DFT results

With DFT (PBEsol), we obtain for B1 CdSe (remark: doubtful) a density of states within about 0.2 eV of the Fermi level of 0.202 states/eV per atom.
With DFT (PBE), we obtain for BiLi5O in F-43m, no. 216 a volume of 18 Å³/atom.
Calculations on BN in P-6m2, no. 187 with GLLB-SC (remark: doubtful: the k-points may have missed a band edge, or a crossing of bands) yield a mean electron effective mass of 0.85 m_e.
With DFT (PBE), we obtain for SnSiO4 in C2 a volume of 18 Å³/atom.
With PBE+U, we obtain for V2NaO4 in Pmmn, no. 59 a largest spin moment on one atom of 1.840 μB.
With AM05, we obtain for Ta3Nb2C5 in C2/m (-2.4% biaxial strain in the (010) plane) a density of states within about 0.2 eV of the Fermi level of 0.313 states/eV per atom.
Calculations on a sheet of TiSTe with DFT (PBE) (remark: doubtful) yield a work function of 5.0 eV.
Experiment gives Ga2O3 (C2/m) a volume of 10.44 Å³/atom (273 K, diffraction). With DFT (PBEsol), we obtain for corundum-type Ga2O3 a volume of 10 Å³/atom.
Experiment gives LaAs (Fm-3m) a volume of 29.09 Å³/atom (diffraction). Calculations on rock-salt LaAs in Fm-3m with DFT (PBE) yield a volume of 30 Å³/atom.
When unstrained La2O3 (P-3m1) is measured, the highest zone-centre phonon is 408 cm⁻¹ (single crystal, Raman spectroscopy). Calculations on hexagonal La2O3 in P-3m1, no. 164 (-3% biaxial strain in the (0001) plane) with DFT (PBEsol) (remark: without LO-TO splitting) yield a highest zone-center phonon frequency of 446 cm-1.
Calculations on A15 Cr3Ge (-1% uniaxial strain along [110]) with r2SCAN meta-GGA yield a density of states within about 0.2 eV of the Fermi level of 0.709 states/eV per atom, an energy relative to the unstrained cell of 1.336 meV/atom and a uniaxial stress, positive in tension of -3.696 GPa.
Calculations on InBiGaAlSb4 in Aem2 with r2SCAN meta-GGA yield a density of states within about 0.4 eV of the Fermi level of 0.197 states/eV per atom.